Simulation summary

tetragonal GaIn2BaNaP4 (No. 111) was studied in GGA-PBE, where its lattice constant a equals 6.504 Å, its lattice constant c equals 6.090 Å, its density equals 3.762 g/cm³, its mean distance to the nearest neighbour equals 2.646 Å, its shortest distance from Na to its first shell of neighbours equals 2.571 Å and its longest distance from Na to its first shell of neighbours equals 2.571 Å. Within GGA-PBEsol, orthorhombic NiMnF4 (No. 65) is found to have a lattice constant a of 6.673 Å, a lattice constant b of 6.723 Å, a lattice constant c of 3.147 Å, a density of 4.461 g/cm³ and a mean distance to the nearest neighbour of 2.017 Å. cubic Ni3CdO4 (No. 221) (under uniaxial strain of +0.5% in the [111] direction) was studied in GGA-PBEsol, where its lattice constant a equals 4.297 Å, its density equals 7.378 g/cm³, its mean distance to the nearest neighbour equals 2.148 Å, its shortest distance from Ni to its first shell of neighbours equals 2.148 Å, its longest distance from Ni to its first shell of neighbours equals 2.148 Å and its mean transverse strain equals -0.205 %. orthorhombic AuCoGeSi (No. 31) ((010) in-plane biaxial strain of -1.2%) was studied in GGA-PBEsol, where its lattice constant a equals 3.528 Å, its lattice constant b equals 5.558 Å, its lattice constant c equals 5.908 Å, its density equals 10.22 g/cm³, its mean distance to the nearest neighbour equals 2.365 Å and its shortest distance from Au to its first shell of neighbours equals 2.364 Å. Nd2CoO4 (I4/mmm) was studied in GGA-PBE, where its lattice constant a equals 3.772 Å, its lattice constant c equals 12.52 Å, its density equals 7.671 g/cm³ and its mean distance to the nearest neighbour equals 2.100 Å. Within GGA-PBEsol, tetragonal HgCd2Te3 (No. 119) ((001) in-plane biaxial strain of -0.8%) is found to have a lattice constant a of 4.574 Å, a lattice constant c of 19.61 Å, a density of 6.543 g/cm³, a mean distance to the nearest neighbour of 2.809 Å, a shortest distance from Hg to its first shell of neighbours of 2.816 Å and a longest distance from Hg to its first shell of neighbours of 2.816 Å. orthorhombic AlGaMn4B4 (No. 65) ((010) in-plane biaxial strain of +1%) was studied in GGA-PBEsol, where its lattice constant a equals 2.910 Å, its lattice constant b equals 10.97 Å, its lattice constant c equals 5.675 Å, its density equals 6.593 g/cm³, its mean distance to the nearest neighbour equals 2.002 Å and its shortest distance from Mn to its first shell of neighbours equals 2.134 Å. Within GGA-PBE, Li7Ag2N3 (R-3m) is found to have a lattice constant a of 6.337 Å, a lattice constant c of 12.24 Å, a density of 3.583 g/cm³, a mean distance to the nearest neighbour of 2.058 Å, a shortest distance from Ag to its first shell of neighbours of 2.097 Å and a longest distance from Ag to its first shell of neighbours of 2.102 Å. tetragonal PtFe6Mn (No. 123) (under uniaxial strain of -1% in the [110] direction) was studied in GGA-PBEsol, where its lattice constant a equals 4.023 Å, its lattice constant c equals 5.771 Å, its density equals 10.40 g/cm³, its mean distance to the nearest neighbour equals 2.454 Å, its shortest distance from Mn to its first shell of neighbours equals 2.521 Å and its longest distance from Mn to its first shell of neighbours equals 2.521 Å. L12 AuPd3 was studied in GGA-PBE, where its lattice constant a equals 3.995 Å, its density equals 13.45 g/cm³, its mean distance to the nearest neighbour equals 2.825 Å, its shortest distance from Pd to its first shell of neighbours equals 2.825 Å and its longest distance from Pd to its first shell of neighbours equals 2.825 Å. Within GGA-PBEsol, orthorhombic Sn2PbBaO6 (No. 38) ((001) in-plane biaxial strain of +0.5%) is found to have a lattice constant a of 8.240 Å, a lattice constant b of 5.827 Å, a lattice constant c of 5.815 Å, a density of 8.063 g/cm³, a mean distance to the nearest neighbour of 2.163 Å and a shortest distance from O to its first shell of neighbours of 2.041 Å. Within GGA-PBE, Ti2HfMoC4 (P2/m) (+1.2% uniaxial strain along [001]) is found to have a lattice constant a of 5.389 Å, a lattice constant b of 3.115 Å, a lattice constant c of 5.481 Å, a density of 8.005 g/cm³, a mean distance to the nearest neighbour of 2.193 Å and a shortest distance from Mo to its first shell of neighbours of 2.209 Å. An isolated sheet of platinum diselenide was studied in GGA-PBE, where its lattice constant a equals 3.747 Å, its mean distance to the nearest neighbour equals 2.528 Å, its height between the outermost atoms equals 2.617 Å, its shortest distance from Pt to its first shell of neighbours equals 2.528 Å and its longest distance from Pt to its first shell of neighbours equals 2.528 Å. Sn2TiNbO6 (P4/mmm) was studied in GGA-PBE, where its lattice constant a equals 4.011 Å, its lattice constant c equals 8.023 Å, its density equals 6.101 g/cm³ and its mean distance to the nearest neighbour equals 2.140 Å. rhombohedral HgNi4Mn2Si (No. 166) was studied in GGA-PBEsol, where its lattice constant a equals 4.065 Å, its lattice constant c equals 20.40 Å, its density equals 9.784 g/cm³ and its mean distance to the nearest neighbour equals 2.380 Å. Within GGA-PBEsol, In2Ga2SeTe3 (Pmm2) (at 3 GPa) is found to have a lattice constant a of 4.078 Å, a lattice constant b of 5.858 Å, a lattice constant c of 8.233 Å, a density of 7.015 g/cm³, a mean distance to the nearest neighbour of 2.833 Å and a shortest distance from Ga to its first shell of neighbours of 2.748 Å. monoclinic Nb4AsP3 (No. 5) (under uniaxial strain of +1% in the [010] direction) was studied in GGA-PBEsol, where its lattice constant a equals 4.725 Å, its lattice constant b equals 11.47 Å, its lattice constant c equals 4.725 Å, its density equals 6.995 g/cm³, its mean distance to the nearest neighbour equals 2.529 Å and its shortest distance from Nb to its first shell of neighbours equals 2.514 Å. As measured, Sr2H3I (P-3m1) has a = 4.26, c = 7.749 Å. trigonal Sr2H3I (No. 164) was studied in GGA-PBE, where its lattice constant a equals 4.248 Å, its lattice constant c equals 7.718 Å, its density equals 4.201 g/cm³, its mean distance to the nearest neighbour equals 2.675 Å, its shortest distance from Sr to its first shell of neighbours equals 2.469 Å and its longest distance from Sr to its first shell of neighbours equals 2.471 Å. Within GGA-PBE, monoclinic SnGeSiN4 (No. 6) is found to have a lattice constant a of 8.203 Å, a lattice constant b of 3.146 Å, a lattice constant c of 8.267 Å, a density of 4.909 g/cm³, a mean distance to the nearest neighbour of 1.826 Å and a β of the conventional cell of 119.2 °. In experiments on unstrained Hf2S (P63/mmc), the density is 11 g/cm³ (x-ray). In experiments on unstrained Hf2S (anti-2Ha-NbS2 type, P63/mmc), a = 3.37, c = 11.79 Å. hexagonal dihafnium sulfide (No. 194) ((11-20) in-plane biaxial strain of -0.75%) was studied in GGA-PBE, where its lattice constant a equals 3.369 Å, its lattice constant c equals 11.70 Å, its density equals 11.15 g/cm³, its mean distance to the nearest neighbour equals 2.614 Å, its shortest distance from Hf to its first shell of neighbours equals 2.614 Å and its longest distance from Hf to its first shell of neighbours equals 2.620 Å. Within GGA-PBE, monoclinic ScBAs2 (No. 8) ((001) in-plane biaxial strain of -1.5%) is found to have a lattice constant a of 15.18 Å, a lattice constant b of 3.395 Å, a lattice constant c of 8.354 Å, a density of 4.970 g/cm³, a mean distance to the nearest neighbour of 2.229 Å and a shortest distance from Sc to its first shell of neighbours of 2.504 Å. Within GGA-PBE, trigonal Na3BrI2 (No. 164) is found to have a lattice constant a of 4.495 Å, a lattice constant c of 11.01 Å, a density of 3.471 g/cm³, a mean distance to the nearest neighbour of 3.155 Å, a shortest distance from I to its first shell of neighbours of 3.228 Å and a longest distance from I to its first shell of neighbours of 3.229 Å. monoclinic HfTiCN (No. 8) was studied in GGA-PBEsol, where its lattice constant a equals 13.67 Å, its lattice constant b equals 3.116 Å, its lattice constant c equals 6.224 Å, its density equals 9.742 g/cm³, its mean distance to the nearest neighbour equals 2.167 Å and its β of the conventional cell equals 103.2 °. Within r²SCAN, monoclinic SnSi7 (No. 8) is found to have a lattice constant a of 14.65 Å, a lattice constant b of 3.926 Å, a lattice constant c of 6.804 Å, a density of 3.016 g/cm³, a mean distance to the nearest neighbour of 2.381 Å and a β of the conventional cell of 117.5 °.